Calculated properties

PBEsol gives tetragonal cesium superoxide (-3.6% biaxial strain parallel to (001)) a lowest optical phonon at the zone centre (negative if imaginary) of 154.4 cm⁻¹. B3LYP predicts that Ge₂ZrSnO₆ in #160 (+1% biaxial strain parallel to (101̄0)) has a theoretical smallest direct gap of 4.428 eV. PBE predicts that cubic CsPbBr3 in Pm-3m (at 2 GPa) has a theoretical band gap of 1.43 eV. RPBE predicts that CoCuGe2 in Pnnm has a density of states within about 0.2 eV of the Fermi level of 0.597 states/eV per atom. PBE predicts that Mn₃Ga in #11 (+0.5% biaxial strain parallel to (010)) has a longest distance from Ga to its first shell of neighbours of 2.675 Å and a strain normal to the (010) plane of -0.216 %. PBEsol predicts that Mg4GeSiO8 in F-43m has an electron effective mass of 0.36 m_e. GLLB-SC predicts that inverse spinel magnesium gallate in #74 (-2.4% strain along [010], no Poisson relaxation) has a theoretical band gap of 5.39 eV. GFN1-xTB (tight binding) gives NbMo₃Se₈ in #25 (+3% strain applied along the [001] axis) (remark: doubtful: it relaxed to a cell whose proportions differ from the given one's by over 8%) a density of states within about 0.4 eV of the Fermi level of 0.326 states/eV per atom, an energy relative to the unstrained cell of 6.045 meV/atom and a uniaxial stress, positive in tension of 3.212 GPa. r²SCAN predicts that Sr₂CdGeO₅ in #25 (with the lattice vectors of Ba₂CdGeO₅) has a mean distance to the nearest neighbour of 2.101 Å and a mean distance from the Sr site to its 7 nearest neighbours of 2.740 Å. PBE predicts that Ru₂Co₃Cu₅ in #187 (+2% biaxial strain parallel to (101̄0)) has a magnetic moment of 0.39 μB/atom. PBEsol predicts that Ti₄CN₃ in #166 has a lattice constant a of 2.988 Å, a lattice constant c of 29.34 Å, a density of 5.391 g/cm³, a mean distance to the nearest neighbour of 2.108 Å, a shortest distance from N to its first shell of neighbours of 2.103 Å and a longest distance from N to its first shell of neighbours of 2.134 Å. HSE06@PBE gives ordered Mg₀.₂₅Zn₀.₇₅O in #9 ((001) biaxial strain, ε∥ = -3%, ε⊥ = 0) a theoretical smallest direct gap of 3.313 eV. In experiments on Mg0.25Zn0.75O (alloy, P63mc), the band gap is 3.83 eV (film, optical absorption). GLLB-SC predicts that Cu3VSe2S2 in Cmm2 (+2.4% biaxial strain in the (010) plane) has a hole mass (harmonic mean over directions) of 0.673 m_e. PBEsol predicts that ordered Ga₀.₅Al₀.₅N in #156 has a lowest optical phonon at the zone centre (negative if imaginary) of 181.2 cm⁻¹, a mean electronic relative permittivity of 5.128, a long-wavelength refractive index (mean over directions) of 2.265 and a birefringence (extraordinary less ordinary index) of 0.040. Experiment gives Ga0.5Al0.5N (alloy, P63mc) an electronic permittivity of 4.4 (film, in the basal plane, infrared ellipsometry). Buckingham (force field) gives anatase (titanium dioxide) (+1% strain applied along the [110] axis) a volume of 11.4 Å³/atom. In experiments on unstrained TiO2 (I41/amd), the volume is 11.17 Å³/atom (diffraction). vdW-DF2 gives In₂GaAlP₄ in #160 (-1.2% strain applied along the [112̄0] axis) an electron effective mass of 0.10 m_e. PBE+U gives RbNiPbO₄ in #62 a largest spin moment on one atom of 1.980 μB. PBE predicts that Ga₂Al₂N₃As in #8 (-1.5% strain applied along the [001] axis) has a longest distance from As to its first shell of neighbours of 2.305 Å and a mean transverse strain of 0.388 %. MACE-MPA-0 (machine-learned potential) gives Li2TaOsS6 in R3 a lowest optical phonon at the zone centre (negative if imaginary) of 51.90 cm⁻¹. PBE predicts that MoSTe in #216 has a density of states within about 0.4 eV of the Fermi level of 0.655 states/eV per atom. PBEsol predicts that PbCdSe₂ in #160 has a volume of 32.9 Å³/atom. AM05 gives Co₅Cu₃ in #187 (+1.2% biaxial strain parallel to (0001)) a theoretical band gap of 0.00 eV. GFN1-xTB (tight binding) gives 2H-WSe2 in P63/mmc (+2.4% biaxial strain in the (0001) plane, other dimensions held) an energy relative to the unstrained cell of 13.37 meV/atom and a mean in-plane stress, positive in tension of 4.503 GPa. revPBE predicts that La₂PtAlPb₂ in #44 has a volume of 28.6 Å³/atom.